## gold (Au) [I4/mmm]
EAM (force field) results
remark: doubtful
speed of sound (longitudinal, polycrystalline): 3.253 km s⁻¹
polycrystalline shear wave velocity: 1.196 km s⁻¹
Debye temperature from elastic constants: 157.2 K
observed: Au (fcc, Fm-3m): Debye temperature = 170 K (298 K); Au (phase not stated): longitudinal speed of sound = 3.24 km/s (bulk (plate) velocity), transverse speed of sound = 1.2 km/s (293 K, isotropic solid)

## RuGe [Pm-3m]
DFT-r2SCAN results
speed of sound (longitudinal, polycrystalline): 5.619 km s⁻¹
polycrystalline shear wave velocity: 2.677 km s⁻¹
Debye temperature from elastic constants: 375.4 K

## Mn<sub>4</sub>P [Pm-3m]
PET-OMat-S (machine-learned potential) results
remark: not the ground state
speed of sound (longitudinal, polycrystalline): 3.937 km s⁻¹
polycrystalline shear wave velocity: 1.883 km s⁻¹
Debye temperature from elastic constants: 245.2 K

## zinc-blende Si<sub>0.5</sub>Ge<sub>0.5</sub>
DFT-r2SCAN results
speed of sound (longitudinal, polycrystalline): 6.614 km s⁻¹
polycrystalline shear wave velocity: 4.039 km s⁻¹
Debye temperature from elastic constants: 478.3 K

## metacinnabar (mercury(II) sulfide)
DFT-PBE results
speed of sound (longitudinal, polycrystalline): 3.164 km s⁻¹
polycrystalline shear wave velocity: 1.474 km s⁻¹
Debye temperature from elastic constants: 164.6 K
observed: HgS (cinnabar, P3121): longitudinal speed of sound = 2.4 km/s, transverse speed of sound = 1.27 km/s; HgS (phase not stated): Debye temperature = 152 K (calorimetric, extrapolated to 0 K)

## cubic dimagnesium germanide
DFT-PBEsol results
speed of sound (longitudinal, polycrystalline): 5.963 km s⁻¹
polycrystalline shear wave velocity: 3.750 km s⁻¹
Debye temperature from elastic constants: 442.1 K
observed: Debye temperature = 492 K (from elastic constants measured by sound velocities at 80-300 K)

## Ba3PbS4 [Pm-3m]
MACE-MPA-0 (machine-learned potential) results
speed of sound (longitudinal, polycrystalline): 3.969 km s⁻¹
polycrystalline shear wave velocity: 2.268 km s⁻¹
Debye temperature from elastic constants: 236.4 K

## ZrCd<sub>2</sub> [Fd-3m], cell parameters taken from ZrZn<sub>2</sub>
PET-OMat-S (machine-learned potential) results
speed of sound (longitudinal, polycrystalline): 6.054 km s⁻¹
polycrystalline shear wave velocity: 3.053 km s⁻¹
Debye temperature from elastic constants: 396.7 K

## Na<sub>3</sub>BiSe<sub>4</sub> [I-43m]
DFT (LDA) results
speed of sound (longitudinal, polycrystalline): 2.477 km s⁻¹
polycrystalline shear wave velocity: 1.046 km s⁻¹
Debye temperature from elastic constants: 121.6 K

## ordered AlP<sub>0.75</sub>As<sub>0.25</sub> [Pm]
DFT-PBEsol results
speed of sound (longitudinal, polycrystalline): 7.167 km s⁻¹
polycrystalline shear wave velocity: 3.952 km s⁻¹
Debye temperature from elastic constants: 474.9 K